How well do first-principles methods describe PdMn (P4/mmm)?

Lattice constant a. Calculations give 2.773 Å with DFT (PBEsol). In the lab it is 2.877 Å (diffraction).

Volume. Calculations give 14.86 Å³/atom with mBEEF, 14.88 Å³/atom with r2SCAN meta-GGA, 14.41 Å³/atom with MS2, 14.19 Å³/atom with revTPSS, 13.23 Å³/atom with DFT-LDA, 14.09 Å³/atom with OFR2, 14.24 Å³/atom with optB86b-vdW, 15.58 Å³/atom with HSE06 hybrid DFT, 13.94 Å³/atom with DFT (PBEsol), 14.5 Å³/atom with PBE+rVV10L and 14.66 Å³/atom with r2SCAN+rVV10. Experiment gives 14.84 Å³/atom (diffraction).

Lattice constant c. Calculations give 3.627 Å with DFT (PBEsol). Measurements give 3.585 Å (diffraction).